First-principles data

Calculations on ordered InP₀.₅As₀.₅ in P3m1 with PBEsol+D3(BJ) yield a bulk elastic modulus of 66 GPa.

With SevenNet-l3i5 (machine-learned potential), we obtain for BaSrHf₂O₆ in Fm-3m a bulk elastic modulus of 161 GPa.

Calculations on InGaP2 in P-4m2 (on the lattice of InGaAs2) with GGA-PBE yield a bulk elastic modulus of 31 GPa.

Calculations on WSnS₄ in Imma with GGA-PBEsol yield a bulk elastic modulus of 33 GPa.

With PET-OMAD-S (machine-learned potential), we obtain for ordered Sc₀.₇₅In₀.₂₅N in Pm-3m a bulk elastic modulus of 198 GPa.

Calculations on RbTi₂CP in P4mm with PET-MAD-S 1.6 (machine-learned potential) yield a bulk elastic modulus of 48 GPa.

Calculations on TaRu₃ in Pm-3m with PET-OMat-S (machine-learned potential) yield a bulk elastic modulus of 257 GPa.

With MACE-MPA-0 (machine-learned potential), we obtain for Sc₄In₃GaN₈ in Pm a bulk elastic modulus of 174 GPa.

Calculations on HfSiC₂ in P3m1 with r²SCAN yield a bulk elastic modulus of 174 GPa.

With GGA-PBE, we obtain for ordered Ge₀.₂₅Si₀.₇₅ in R3m a bulk elastic modulus of 82 GPa.

With rigid-ion Morse (force field), we obtain for Sc₂CaZrO₆ in R3 a bulk elastic modulus of 176 GPa.

Calculations on Mg₃Hg₅S₇Se in P3m1 with MACE-MPA-0 (machine-learned potential) yield a bulk elastic modulus of 49 GPa.

Calculations on TlPbBr₃ in Pm-3m with GGA-PBEsol yield a bulk elastic modulus of 23 GPa.

With PET-OMat-S (machine-learned potential), we obtain for HfTi₄C₂N₃ in Imm2 a bulk elastic modulus of 254 GPa.

Calculations on ZrSnTe in P4/nmm with PBE+D3(BJ) yield a bulk elastic modulus of 92 GPa.

With MACE-MPA-0 (machine-learned potential), we obtain for Sr2BiVO6 in P4/mmm (remark: not the ground state) a bulk elastic modulus of 123 GPa.

Calculations on Ga2Al3As5 in R3m with PET-MAD-S 1.6 (machine-learned potential) yield a bulk elastic modulus of 67 GPa.

Calculations on rock-salt HfN in Fm-3m with GGA-PBEsol yield a bulk elastic modulus of 293 GPa. Experiment gives HfN (Fm-3m) a bulk modulus of 260 GPa.

Calculations on Ag (metallic silver) with r²SCAN yield a bulk elastic modulus of 103 GPa. In the lab, it shows a bulk modulus of 101 GPa.

With GGA-PBE, we obtain for WTa3 in P4/mmm a bulk elastic modulus of 219 GPa.

With PET-OMat-S (machine-learned potential), we obtain for Cd5ZnS2Se4 in P3m1 a bulk elastic modulus of 49 GPa.

With GGA-PBEsol, we obtain for half-Heusler TaFeSb in F-43m a bulk elastic modulus of 193 GPa.

Calculations on YSc₂AlN₄ in Fmmm with PET-OMat-S (machine-learned potential) yield a bulk elastic modulus of 186 GPa.

Calculations on fluorite-type PtSn2 in Fm-3m with r²SCAN yield a bulk elastic modulus of 107 GPa.

Calculations on Fe3CoNi2 in P4/mmm with MEAM (force field) yield a bulk elastic modulus of 190 GPa.

With PET-OMat-S (machine-learned potential), we obtain for Ba₂CoZnS₄ in P4/mmm a bulk elastic modulus of 34 GPa.

Calculations on ordered GaAs₀.₇₅Sb₀.₂₅ in Amm2 with GFN1-xTB (tight binding) yield a bulk elastic modulus of 56 GPa.

With LDA, we obtain for wurtzite boron monophosphide a bulk elastic modulus of 177 GPa. In the lab, BP (cubic, F-43m) shows a bulk modulus of 165 GPa.

With PET-OMat-S (machine-learned potential), we obtain for PbSi₃C₂Ge₂ in Pm a bulk elastic modulus of 66 GPa.

With r²SCAN, we obtain for B3 beryllium selenide a bulk elastic modulus of 80 GPa. In experiments on it, the bulk modulus is 92.2 GPa.

With PET-OMat-S (machine-learned potential), we obtain for zincblende titanium(IV) carbide a bulk elastic modulus of 159 GPa. In experiments on TiC (Fm-3m), the bulk modulus is 240 GPa.

With PET-OMat-S (machine-learned potential), we obtain for CdSnPBi in R3m a bulk elastic modulus of 32 GPa.